RbKNa4H6 (rubidium potassium sodium hydride) (#12); DFT-LDA; cell volume per atom 16.5 Å³ per atom
InSbSeTe2 (C2/m), +3% uniaxial strain along [010]; rVV10; cell volume per atom 31.8 Å³ per atom
InMg5 intermetallic (#123); LAK; cell volume per atom 22.9 Å³ per atom
delafossite AgAlO2 (R-3m), +0.8% biaxial strain in the (10-10) plane; B1WC; cell volume per atom 10.9 Å³ per atom; vs measured: unstrained AgAlO2 (P63/mmc): volume 11.09 Å³/atom (diffraction)
Cd2 Hg1 Mg1 S1 Se3 (#6); DFT (r2SCAN); cell volume per atom 27.4 Å³ per atom
calcium pyrotantalate (Ca2Ta2O7) (#227); B3LYP+SOC; cell volume per atom 13.2 Å³ per atom; vs measured: volume 12.67 Å³/atom (diffraction)
ZrPt2 intermetallic (#71); DFT (r2SCAN); cell volume per atom 17.5 Å³ per atom
YAuP (yttrium gold phosphide) (#187); DFT-LDA; cell volume per atom 19.0 Å³ per atom
BaAgSn intermetallic (#5); BEEF-vdW; cell volume per atom 31.4 Å³ per atom
NiAuAg2 intermetallic (#160); MACE-MPA-0 (machine-learned potential); cell volume per atom 16.4 Å³ per atom
CsInH4 (F-43m); DFT-LDA; cell volume per atom 19.4 Å³ per atom
silicon(IV) selenide (SiSe2) (#122), at a pressure of 6 GPa; DFT (r2SCAN); cell volume per atom 22.2 Å³ per atom; vs measured: SiSe2 (Ibam) at ambient pressure: volume 28.28 Å³/atom (diffraction)